GGA-PBEsol predicts that F_O (site 3 of 9) in monoclinic La3YSc2O9 (space group #8) (site fraction 1/27) has a computed widest gap near the Fermi level of 3.327 eV and a computed gap between filled and empty levels of 0.000 eV.

MS1 gives Cl substituting for S in LaSAt (space group R-3m) (1 in 8) a computed widest gap near the Fermi level of 2.357 eV and a computed gap between filled and empty levels of 0.342 eV.

DFT-LDA gives neutral V_Se in tetragonal MgZn2SSe2 (space group #119) (54-atom supercell) a computed widest gap near the Fermi level of 1.226 eV and a computed gap between filled and empty levels of 1.226 eV.

HSE predicts that W_Si in zircon (ZrSiO4) (site fraction 1/6) has a computed widest gap near the Fermi level of 3.290 eV, a computed gap between filled and empty levels of 2.173 eV, a net spin moment of the cell of 2 μB and a largest spin moment on one atom of 1.400 μB. Experiment gives undoped ZrSiO4 (I41/amd) a band gap of 7.1 eV (estimate from synchrotron-excited luminescence spectra).

HSE predicts that tetragonal Ag2MnSnS4 (space group #121) has a computed widest gap near the Fermi level of 1.292 eV, a computed gap between filled and empty levels of 1.292 eV and a largest spin moment on one atom of 4.450 μB. In the lab, Ag2MnSnS4 (monoclinic) shows a band gap of 2.0 eV.

HLE17 predicts that Cd_Hg (site 2 of 4) in monoclinic Hg4BiS2Cl5 (space group #4) (site fraction 1/8) has a computed widest gap near the Fermi level of 2.477 eV and a computed gap between filled and empty levels of 2.477 eV. Experimentally, undoped Hg4BiS2Cl5 (P21) has a band gap of 2.52 eV (powder, diffuse reflectance).

GW (G₀W₀@PBEsol) predicts that ZrGe2Si3N8 (space group Cc) has a computed widest gap near the Fermi level of 4.519 eV and a computed gap between filled and empty levels of 4.519 eV.

HSE gives Ta_Al in ScAlO3 perovskite (doped with 12.5% tantalum) a computed widest gap near the Fermi level of 4.131 eV, a computed gap between filled and empty levels of 1.746 eV, a net spin moment of the cell of 2 μB and a largest spin moment on one atom of 0.713 μB.

HSE predicts that rhombohedral Mg2Co3CuO8 (space group #160) has a computed widest gap near the Fermi level of 2.006 eV, a computed gap between filled and empty levels of 1.151 eV and a largest spin moment on one atom of 0.861 μB.

HSE predicts that Mn substituting for Sc in ScIn2AlO6 (space group C2/m) (1 in 4) has a computed widest gap near the Fermi level of 2.774 eV, a computed gap between filled and empty levels of 2.774 eV, a net spin moment of the cell of 4 μB and a largest spin moment on one atom of 3.519 μB.

HSE gives a 2D form of PdTeI2 a computed widest gap near the Fermi level of 0.767 eV and a computed gap between filled and empty levels of 0.767 eV.

SCAN0 predicts that CuP2O4H4 (space group P21/c) (remark: doubtful) has a computed widest gap near the Fermi level of 6.083 eV.

HSE predicts that Sr_Ba in cubic BaLa2O4 (space group #227) (site fraction 1/4) has a computed widest gap near the Fermi level of 4.913 eV and a computed gap between filled and empty levels of 4.913 eV.

r2SCAN+rVV10 gives Pt_In (site 2 of 2) in gamma-InSe (site fraction 1/14) a computed widest gap near the Fermi level of 0.279 eV and a computed gap between filled and empty levels of 0.000 eV. In the lab, undoped InSe (γ, R3m) shows a band gap of 1.29 eV.

HSE predicts that P_Ge (next to 4 Si) in monoclinic ordered Ge0.25Si0.75 (space group #6) (site fraction 1/8) has a computed widest gap near the Fermi level of 0.329 eV and a computed gap between filled and empty levels of 0.000 eV.

HSEsol gives neutral Se_S in monoclinic LiSeAsS (space group #6) (48-atom supercell) a computed widest gap near the Fermi level of 0.516 eV and a computed gap between filled and empty levels of 0.516 eV.

SCAN+rVV10 predicts that neutral Se_i in trigonal ordered CdS0.375Se0.625 (space group #156) (48-atom supercell) has a computed widest gap near the Fermi level of 0.884 eV and a computed gap between filled and empty levels of 0.884 eV.

r²SCAN gives neutral Se_Te (next to 2 Cd and 2 Zn) in orthorhombic CdZn3Se2Te2 (space group #38) (32-atom supercell) a computed widest gap near the Fermi level of 1.190 eV and a computed gap between filled and empty levels of 1.190 eV.

vdW-DF2 gives B_Al in triclinic ZnAlSiN3 (space group #1) (site fraction 1/6) a computed widest gap near the Fermi level of 3.904 eV and a computed gap between filled and empty levels of 3.904 eV.

HSE predicts that neutral V_Ge in rhombohedral MgY2GeO6 (space group #148) (40-atom supercell) has a computed widest gap near the Fermi level of 4.593 eV, a computed gap between filled and empty levels of 0.583 eV, a net spin moment of the cell of 4 μB and a largest spin moment on one atom of 0.512 μB.

r2SCAN+rVV10 gives Ge_In in wolframite-type InTaO4 (site fraction 1/4) a computed widest gap near the Fermi level of 2.482 eV and a computed gap between filled and empty levels of 0.229 eV.

AM05 predicts that neutral V_Mg (site 1 of 3) in monoclinic Mg3Cd3S4Te2 (space group #6) (24-atom supercell) (remark: doubtful: the moment doesn't fit the electron count, so bands are partly filled on this k-mesh) has a computed widest gap near the Fermi level of 1.212 eV and a computed gap between filled and empty levels of 0.000 eV.

HSE gives Y2MnS4 (space group I41/amd) a computed widest gap near the Fermi level of 2.186 eV, a computed gap between filled and empty levels of 2.186 eV and a largest spin moment on one atom of 4.547 μB.

DD-r2SCANH gives Be substituting for Mg in NiAs-type MgTe (space group P63/mmc) (25% Be) a computed widest gap near the Fermi level of 1.984 eV and a computed gap between filled and empty levels of 1.984 eV. Experimentally, undoped MgTe (phase not stated) has a band gap of 3.5 eV (approximate).

HSE predicts that a 2D form of Ca2MnI6 has a computed widest gap near the Fermi level of 4.327 eV, a computed gap between filled and empty levels of 4.327 eV and a largest spin moment on one atom of 4.726 μB.

GGA-PBEsol predicts that orthorhombic CsAuZnSe2 (space group #67) has a computed widest gap near the Fermi level of 1.647 eV and a computed gap between filled and empty levels of 1.647 eV.

DD-RSH-CAM gives Mn_Zn (site 3 of 3) in 6H-ZnS (site fraction 1/18) a computed widest gap near the Fermi level of 3.910 eV, a computed gap between filled and empty levels of 3.910 eV, a net spin moment of the cell of 5 μB and a largest spin moment on one atom of 4.555 μB. Measurements on undoped ZnS (6H, P63mc) find a band gap of 3.84 eV.

DD-r2SCANH gives cubic Sc2ZnO4 (space group #227) a computed widest gap near the Fermi level of 5.956 eV and a computed gap between filled and empty levels of 5.956 eV.

HSE gives neutral v_F (site 3 of 6) in triclinic NiV2F12 (space group #2) (45-atom supercell) (remark: doubtful) a computed widest gap near the Fermi level of 2.197 eV.

DD-r2SCANH predicts that La_W (site 2 of 2) in monoclinic WO3 (space group #14) (site fraction 1/8) has a computed widest gap near the Fermi level of 2.237 eV, a computed gap between filled and empty levels of 2.237 eV, a net spin moment of the cell of 1 μB and a largest spin moment on one atom of 0.885 μB. Experimentally, WO3 (P21/c) has a band gap of 2.8 eV (n-type).

PBE0@PBE predicts that neutral Cd_Te (next to 3 Cd and 1 Zn) in rhombohedral ordered Cd0.5Zn0.5Te (space group #160) (biaxially strained by -3% in the (0001) plane ({111} in cubic notation), cell of 28 atoms) has a computed widest gap near the Fermi level of 1.882 eV and a computed gap between filled and empty levels of 1.882 eV.

r2SCAN+rVV10 gives monoclinic Ba3In2As4 (space group #12) a computed widest gap near the Fermi level of 0.208 eV and a computed gap between filled and empty levels of 0.208 eV.